MACE-MPA-0 (machine-learned potential) run on 27R-silicon carbide, uniaxially strained by -1.5% along [1-100] finished: lowest q = 0 optical phonon frequency ν_opt (minus sign if imaginary) = 91.65 1/cm
WC run on cobalt silicide Co4Si (space group I4/m, no. 87), uniaxially strained by -1.5% along [001] finished: mean density of states in a window of roughly ±0.2 eV centred on EF = 1.327 states/eV per atom, electron spin polarization in an energy window around EF = -54.29 %, highest spin magnetic moment among all atomic sites = 1.192 μ_B
HSE06+BSE run on Ca2HgF6 (space group Immm), +2.4% biaxial strain in the (001) plane finished: lowest direct exciton binding energy = 1.699 eV, BSE refractive index at 589 nm = 1.658
HSE06+BSE run on lithium thallium aluminum fluoride LiTl2AlF6 (space group Fm-3m, no. 225) finished: BSE refractive index at 589 nm = 1.935
DFT (PBEsol) run on beta-HgS (space group F-43m), +3% biaxial strain in the (001) plane finished: volume = 26 Å³ per atom; vs lab value: unstrained HgS (F-43m): volume 25.05 Å³/atom (diffraction)
r2SCAN meta-GGA run on ordered Ba0.5Sr0.5NbO3 (space group Fm-3m, no. 225) finished: formation enthalpy = -3.1 eV per atom
r2SCAN meta-GGA run on ordered In0.6Al0.4As (space group R3m, no. 160) (remark: without LO-TO splitting) finished: ω_max(Γ) = 367 1/cm
PET-OMAD-S (machine-learned potential) run on ScHf3Zr intermetallic (space group Cm, no. 8) finished: bulk modulus B0 = 95 GPa
SCAN run on Sn2STe (space group Pmn21) (remark: doubtful: it includes the strain energy of another functional's geometry) finished: formation enthalpy = -0.3 eV per atom
TM run on CuPtAgAl intermetallic (space group F-43m, no. 216) finished: calculated band-gap energy = 0.0 eV
r2SCAN meta-GGA run on calcium hafnium selenide Ca6HfSe8 (space group Fm-3m, no. 225) finished: average electron effective mass = 0.57 m₀
DFT-LDA run on TaTiCrRu intermetallic (space group P4mm, no. 99) finished: calculated band-gap energy = 0.0 eV
MACE-MPA-0+D3(BJ) (machine-learned potential) run on Ba3SSe2 (space group P-3m1, no. 164) finished: bulk modulus B0 = 44 GPa
SOGGA run on B2 AuMg (space group Pm-3m, no. 221), +2.25% isotropic strain within the (001) plane finished: lowest q = 0 optical phonon frequency ν_opt (minus sign if imaginary) = 204.7 1/cm
DFT (PBEsol) run on monoclinic zirconium oxide (remark: without LO-TO splitting) finished: ω_max(Γ) = 736 1/cm; vs lab value: highest zone-centre phonon 757 cm⁻¹ (monoclinic, highest Raman-active mode, Raman spectroscopy)
DFT (PBEsol) run on RuTeSe (space group Pmn21) finished: calculated band-gap energy = 0.5 eV